Computed values

formula	symmetry	system	functional	remark	result	expt.
CaLaS2(110) surface	P4/mmm, #123	8.6 Å slab	PBEsol	doubtful	WF 2.21 eV	-
HfTi4NbN6	P4mm, #99	-	HSE03	-	electronic density of states near the Fermi level (within about 0.4 eV) 0.337 states/eV per atom	-
FeCoNi2(11-20) surface	P-3m1, #164	7.4 Å slab	PBEsol	-	calculated band gap 0.00 eV	-
H2P2ZrO6	P-3, #147	-	HISS	-	calculated band gap 7.23 eV	-
PtAg5(10-10) surface	P-62m, #189	17.0 Å slab	HSE06	doubtful: it includes the strain energy of another functional's geometry	E_surf 0.89 J m⁻²	-
Ir3Ni	Pmmm	-	PET-OMat-S (machine-learned potential)	-	bulk elastic modulus 302 GPa	-
In3AlN4	Amm2, #38	v_N (q = 0) defect (next to 2 Al and 2 In), 32 atoms per supercell	HSE06	-	calculated widest gap in the density of states around EF 1.511 eV; calculated energy gap between occupied and unoccupied states 0.000 eV	-
Ru5Rh3Co4	P3m1	Ni substituting for Co (next to 6 Co, 3 Rh and 3 Ru), 25% Ni	HSE06	-	electronic density of states near the Fermi level (within about 0.4 eV) 0.605 states/eV per atom; spin polarization near EF -3.66 %; net spin magnetisation per cell 8.246 μ_B; maximum local spin moment 2.273 μ_B	-
Ca6PdAu5	Cmmm	(010) surface, 22.6 Å film	r2SCAN+SOC	-	electronic density of states near the Fermi level (within about 0.2 eV) 0.609 states/eV per atom	-
Ti3Ta3GeSi2	P-62m, #189	-	HISS+SOC	-	V/N 15.6 Å^3/atom	-
Sc5As4Se	I4/m, #87	-	BEEF-vdW	-	electronic density of states near the Fermi level (within about 0.2 eV) 0.233 states/eV per atom	-
Zr2FePd(110) surface	P4/mmm, #123	9.0 Å slab	r²SCAN	-	WF 3.79 eV	-
barium zincate(100) surface	Pna2_1, #33	6.3 Å slab	r²SCAN	-	EA 0.98 eV	-
Mn2CuAs2O8	P-1	(001) surface, 18.5 Å film	r²SCAN	-	avg. NN distance rNN 1.760 Å; slab thickness between the outermost nuclei 17.45 Å; minimum distance between any two atoms 1.667 Å	-
BaMgPF	P4/nmm	(100) surface, 8.6 Å film	r²SCAN	-	ionization energy 3.78 eV	-
Be3CdZn3S7	R3m, #160	Li_i (q = 0) defect, 42-atom host supercell, chemical potentials taken from the elemental phases	HSE06	doubtful: it includes the strain energy of another functional's geometry	E_f 0.90 eV	-
rhombohedral ScCuO2	-	Li_Cu defect, substituted fraction x = 1/7	HSE06	-	calculated widest gap in the density of states around EF 3.780 eV; calculated energy gap between occupied and unoccupied states 3.780 eV	undoped ScCuO2 (3-layer polytype, R-3m): optical gap 3.88 eV (powder, UV-vis absorption spectra)
HfMoFe4	F-43m	Zr substituting for Hf, 1 in 4	optB88-vdW	doubtful: it includes the strain energy of another functional's geometry	substitution energy 0.22 eV	-
PdZnF6	R-3	(11-20) surface, 12.5 Å film	r²SCAN	-	avg. NN distance rNN 1.919 Å; slab thickness between the outermost nuclei 12.09 Å; minimum distance between any two atoms 1.870 Å	-
Pd4Ni	I4/mmm, #139	-	MEAM (force field)	-	bulk elastic modulus 192 GPa	-
SrCaPt2Al6	Amm2, #38	-	r²SCAN	-	average distance from Ca to its 16 nearest neighbors 3.378 Å	-
Ti3Cu2Al4	C2/m	(001) surface, 13.5 Å film	optB88-vdW	-	electronic density of states near the Fermi level (within about 0.2 eV) 0.591 states/eV per atom	-
ZrTa2MoS8	Pmm2, #25	v_S (q = 0) defect (next to 2 Mo and 1 Ta), 24 atoms per supercell	HSE06	doubtful: the cells may be in different spin or electronic states, so their differences needn't come from the stated change	net spin magnetisation per cell 0.003 μ_B; maximum local spin moment 0.130 μ_B	-
ZrNbCAs	P-3m1, #164	-	PBEsol	-	elastic constant C33 350.1 GPa; elastic constant C44 175.4 GPa; Hill-averaged Poisson ratio 0.229; polycrystalline longitudinal elastic wave velocity vl 7.022 km/s; polycrystalline shear wave velocity 4.161 km/s; Debye temperature derived from elastic moduli 557.3 K	-